{"compound": "KRb3Tl2I6", "space_group": "C2", "method": "LDA", "E_form [eV atom⁻¹]": -1.50}
{"compound": "monoclinic strontium metatantalate (SrTa2O6)", "space_group": "C2/m", "lab value": "SrTa2O6 (Pnma): volume = 13.12 Å³/atom (diffraction)", "method": "vdW-DF2", "cell volume per atom [Å³ per atom]": 15.7}
{"compound": "cubic Ag1 In1 La1 Zn1", "space_group": "F-43m", "method": "GGA-PBEsol", "min. optical phonon freq. at Γ (imag. as negative) [cm-1]": 98.83}
{"compound": "orthorhombic Ru5 V1", "space_group": "Cmmm", "method": "MS0", "D(E) averaged from about 0.2 eV below to about 0.2 eV above E_F [states/eV per atom]": 0.990}
{"compound": "rhombohedral Ag1 Ca1 Cl1 S1", "space_group": "R-3m", "method": "rVV10", "m_e* [m_0]": 0.42}
{"compound": "tetragonal Ag2 Ba1 P2", "space_group": "I4/mmm", "method": "r²SCAN", "cell volume per atom [Å³ per atom]": 21.4}
{"compound": "CdI2-type tin diselenide", "system": "biaxially strained by +1.5% in the (0001) plane", "lab value": "SnSe2 (P-3m1): band gap = 1.03 eV (n-type)", "method": "GW (G₀W₀@HSE06)", "calculated band gap [eV]": 1.39}
{"compound": "tetragonal cesium azide", "space_group": "I4/mcm", "method": "HSE06+BSE", "binding energy E_bind of the lowest momentum-direct exciton [eV]": 3.048, "optical gap (lowest bright exciton) [eV]": 4.635}
{"compound": "silver (Ag)", "system": "biaxially strained by +1.5% in the (110) plane", "lab value": "unstrained Ag (Fm-3m): volume = 17.06 Å³/atom (diffraction)", "method": "r2SCAN+D4", "cell volume per atom [Å³ per atom]": 17.3}
{"compound": "tetragonal Ca1 Ni2 Zn2", "space_group": "I4/mmm", "method": "GGA-PBEsol", "E_form [eV atom⁻¹]": -0.18}
{"compound": "monoclinic chlorine (Cl)", "space_group": "P21/c", "system": "under 4.5 GPa", "method": "HSE12s", "calculated min. direct gap [eV]": 3.685}
{"compound": "trigonal Ag1 Al4 Cu2 Ir1", "space_group": "P3m1", "method": "GGA-PBEsol", "second-order elastic constant C33 [GPa]": 243.9, "second-order elastic constant C44 [GPa]": 50.44, "VRH Poisson's ratio": 0.336, "longitudinal acoustic velocity (polycrystalline average) [km/s]": 5.222, "v_t (polycrystal) [km/s]": 2.596, "Debye temperature from elastic constants [K]": 352.9}